DFT results

- Cd1 O6 Re1 Sr2 in Fm$\bar{3}$m: DFT-PBEsol Voigt–Reuss–Hill shear modulus 28.05 GPa, E$_{VRH}$ 78.86 GPa, c$_{11}$ 224.2 GPa, c$_{12}$ 96.49 GPa, c$_{44}$ 14.97 GPa, maximum spin magnetic moment on a single atom 0.409 Bohr magnetons
- Pb7 S2 Se2 Te3 in C2/m: DFT-r2SCAN formation energy from the elements -0.6 eV per atom
- Al6 Co1 Ru5 in Cmmm: DFT-PBEsol density of states within about 0.4 eV of the Fermi energy 0.727 states/eV per atom
- Cr5 Ni1 S8 in P2/m: DFT-PBEsol net magnetic moment μ 1.0 μB per atom
- pyrite-type PbO$_2$: DFT-r2SCAN compression modulus 161 GPa; vs expt.: PbO2 (rutile type, P42/mnm): bulk modulus = 175 GPa
- Ga3 Nb4 in P6/mmm: DFT (LDA) (remark: doubtful: it includes the strain energy of another functional's geometry) formation energy from the elements -0.3 eV per atom
- TaCo4Al5 in P4/mmm, +0.5% biaxial strain in the (001) plane: r2SCAN+rVV10 cell volume per atom 12 A^3/atom
- Cr3 Fe1 Nb2 in R$\bar{3}$m: DFT-PBEsol net magnetic moment μ 0.2 μB per atom
- CdHg3PbSe5 in Imm2: PET-MAD-S 1.6 (machine-learned potential) cell volume per atom 31 A^3/atom
- Ba1 Ca1 Mn1 O4 in I4mm, +1.5% uniaxial strain along [001]: r2SCANh net magnetic moment μ 0.0 μB per atom
- Li1 O6 Ra2 Re1 in Fm$\bar{3}$m: PET-MAD-S 1.6 (machine-learned potential) polycrystalline longitudinal elastic wave velocity v$_l$ 3.867 km/s, transverse elastic wave velocity in the polycrystal 2.590 km/s, θ$_D$^el 352.0 K
- Hf2TaB6 in P6/mmm: r2SCAN-L formation energy from the elements -0.9 eV per atom
- Cr8 Ru1 in I4/mmm, +3% biaxial strain in the (001) plane: DFT-PBEsol density of states within about 0.2 eV of the Fermi energy 1.065 states/eV per atom, energy difference ΔE with respect to the unstrained lattice 33.37 meV per atom, half-trace of the in-plane stress tensor (compression negative) 15.01 GPa
- Co2 Ni5 Pd1 Pt1 in P$\bar{1}$, P-1 order with 100% unlike pairs: HSEsol net magnetic moment μ 1.0 μB per atom
- Bi1 In2 Sb1 in P$\bar{4}$m2: DFT-PBEsol compression modulus 39 GPa
- O2 Sn1 in P6$_2$22: PET-OMat-S (machine-learned potential) cell volume per atom 23 A^3/atom; vs expt.: O2 Sn1 (P42/mnm): volume = 11.92 Å³/atom (diffraction)
- Co4 Ge1 Ni4 Si3 in Pm, on the lattice of Pt4Co4Si3Ge: DFT-r2SCAN nearest-neighbor distance averaged over all atoms 2.413 Å, mean distance between the nickel site and the 13 closest atoms 2.691 Å
- C$_8$H$_{28}$F$_6$N$_2$O$_4$V$_2$ in P$\bar{1}$, at 2 GPa: r2SCAN+rVV10 computed electronic band gap 2.1 eV
- Mn1 Rh2 Zr1 in P4/mmm: MS-B86bl cell volume per atom 16 A^3/atom
- Bi1 In5 Se9 in Cm: HSE06+D3(BJ) computed min. direct gap 1.835 eV
- chalcopyrite CdSnP$_2$, +5.4% shear strain between [110] and [001]: AK13 hole eff. mass (directional harmonic avg.) 0.296 mₑ
- Ga3 Hg1 Ir4 in P4/mmm: SCAN formation energy from the elements -0.1 eV per atom
- Ge2 Se1 Sn1 Te2 in P$\bar{3}$m1: DFT-HSE06 computed electronic band gap 0.2 eV
- Mo1 S8 V2 in Cmm2, at 1.5 GPa: r2SCAN+D3(BJ) density of states within about 0.4 eV of the Fermi energy 0.313 states/eV per atom
- Fe3 Ni1 in Cmmm: DFT-PBEsol formation energy from the elements 0.0 eV per atom
- Hg5 Se4 Sn1 Te2 in Pm, on the lattice of Pb5SnSe4Te2: BLYP density of states within about 0.4 eV of the Fermi energy 0.429 states/eV per atom
- Ni1 Rh5 in Cmmm, on the lattice of Rh5Pt: AM05 density of states within about 0.2 eV of the Fermi energy 1.810 states/eV per atom, spin polarisation near the Fermi level 6.32 %, maximum spin magnetic moment on a single atom 0.442 Bohr magnetons
- C1 Mo2 N3 Nb2 in P3m1, at 4.5 GPa: DFT-r2SCAN density of states within about 0.2 eV of the Fermi energy 0.366 states/eV per atom
- Mn1 Pt6 Rh2 in C2/m: DFT-PBEsol (remark: not the ground state) density 18.30 g/cm^3, nearest-neighbor distance averaged over all atoms 2.681 Å, lattice parameter a 11.63 Å, length of lattice vector b 3.852 Å, lattice constant c 6.120 Å, conventional-cell β 108.7 °
- Ge1 Mg1 O4 Zn1 in Cm: r2SCAN+rVV10 (remark: doubtful: it includes the strain energy of another functional's geometry) formation energy from the elements -2.1 eV per atom
- In2Al2N3Sb in R3m: DFT-r2SCAN formation energy from the elements -0.6 eV per atom
- B2 Ba2 Cu1 O6 in R$\bar{3}$m: PBEsol+DMFT maximum PM-phase persistent d-shell moment 0.932 Bohr magnetons, largest instantaneous d-shell magnetic moment 0.968 Bohr magnetons